CdHgZn2S4 (space group Pm), on the lattice of CdHgZn2Se4; PBEsol; mean distance to the nearest neighbour: 2.469 Å; mean distance from the S site to its 4 nearest neighbours: 2.546 Å
Mg2Si2SbPAs2 (space group C2), on the lattice of Cd2Si2SbPAs2; AM05; computed band gap: 1.03 eV
Ga7P3AsSb3 (space group Imm2); PET-OMAD-S (machine-learned potential) (remark: without LO-TO splitting); highest zone-center phonon: 242 cm⁻¹
NaNCO (space group R3m); PBEsol; volume: 14.2 Å³ per atom; vs experimental value: volume = 13.93 Å³/atom (diffraction)
NbTa3K4O12 (space group Im-3m); LDA; electron effective mass: 0.38 electron masses
Mo5Ti3 (space group Im-3m); HSE06; computed band gap: 0.00 eV
CoNbTi2Si4 (space group Pmmm); PBEsol; formation energy: -0.47 eV per atom
TaIr3 (space group I4/mmm); PBEsol; formation energy: -0.61 eV per atom
C4N5S3 (space group P-1), external pressure of 3 GPa; HSE12s; computed band gap: 0.00 eV
NbCs3O8 (space group I-42m); GW (G₀W₀@HSE06); computed smallest direct gap: 6.291 eV
Al4ZrGeS10 (space group Amm2), +0.5% biaxial strain in the (100) plane; PBEsol; hole mass (harmonic mean over directions): 0.512 m_e; energy relative to the unstrained cell: 0.346 meV/atom; mean in-plane stress, positive in tension: 0.636 GPa
Nb3RuC2N2 (space group P3m1), constrained to the TaNb3C2N2 lattice; HSE06; computed band gap: 0.00 eV
Pt2Co4Fe2Mn (space group P3m1); PBEsol (remark: without LO-TO splitting); highest zone-center phonon: 275 cm⁻¹
V4C2GaSn (space group P-6m2); LDA; density of states within about 0.2 eV of the Fermi level: 0.644 states/eV per atom
LiInO2 (space group P6_3/mmc), constrained to the YLiO2 lattice; CAM-B3LYP; computed band gap: 5.70 eV; vs experimental value: LiInO2 (I41/amd): optical gap = 4.0 eV (from a Tauc plot, at an unstated temperature, by diffuse reflectance, on a powder)
Fe4USi4 (space group I4/m), (001)-plane biaxial strain: +3.6%, cell clamped out of plane; PBEsol (remark: not the ground state); mean distance to the nearest neighbour: 2.375 Å; shortest distance from U to its first shell of neighbours: 3.155 Å; longest distance from U to its first shell of neighbours: 3.277 Å
MoFeIrGe (space group R3m); r2SCAN; magnetic moment: 0.00 μB per atom
NbAgN2 (space group R-3m); PBEsol0; computed smallest direct gap: 2.432 eV
Mo5Ru3Ni2 (space group Cm), at 10 GPa; PET-OMat-S (machine-learned potential); volume: 13.7 Å³ per atom
TiPt (space group Pnma); LDA (VWN); density of states within about 0.4 eV of the Fermi level: 0.901 states/eV per atom
In2PdRh (space group P4/mmm), initially P4/mmm, polymorph 1; PBEsol; density of states within about 0.4 eV of the Fermi level: 0.435 states/eV per atom; shear modulus (Hill average): 36.76 GPa; Young's modulus (Hill average): 102.3 GPa; elastic constant C11: 182.9 GPa; elastic constant C12: 139.6 GPa; elastic constant C13: 149.8 GPa
Co2UGe2 (space group I4/mmm), under biaxial strain of +2.4% in the (001) plane; PBEsol (remark: doubtful); lattice constant c: 9.360 Å; density: 10.78 g/cm³; longest distance from Ge to its first shell of neighbours: 2.445 Å; strain normal to the (001) plane: -2.647 %; vs experimental value: unstrained Co2UGe2 (LT, ThCr2Si2 type, I4/mmm): a = 4.01, c = 9.878 Å
half-Heusler PtTiGe; PBEsol; electron effective mass: 0.54 electron masses
GaInPSb (space group Pmmm); PBEsol; density: 6.685 g/cm³; mean distance to the nearest neighbour: 2.942 Å; lattice constant a: 3.596 Å; lattice constant b: 4.658 Å; lattice constant c: 5.002 Å; mean distance from the P site to its 12 nearest neighbours: 3.147 Å
Bi3SbSTe5 (space group R3m); PET-OMat-S+D3(BJ) (machine-learned potential); lowest optical phonon at the zone centre (negative if imaginary): 17.49 cm⁻¹
MnS (space group P42/mnm), at 5 GPa; HSE06; computed band gap: 2.63 eV
NiTiY2Si2 (space group P-4m2); r2SCAN; formation energy: -0.75 eV per atom
BaSn (space group P63/mmc), on the lattice of BaBi; PBEsol (remark: doubtful); density of states within about 0.2 eV of the Fermi level: 1.632 states/eV per atom
Ti8In (space group I4/mmm); AM05; computed band gap: 0.00 eV
C3H6N8 (space group P-1), at 1.5 GPa; r2SCAN+D3(BJ) (remark: doubtful); hole mass (harmonic mean over directions): 3.116 m_e
Co2BeSi (space group P4/mmm); PBEsol (remark: without LO-TO splitting); highest zone-center phonon: 518 cm⁻¹
1T-TiSe2 (space group P-3m1), +1.5% uniaxial strain along [11-20], other dimensions held; r2SCAN+rVV10; density of states within about 0.2 eV of the Fermi level: 0.222 states/eV per atom; mean Fermi velocity: 3.073 10⁵ m/s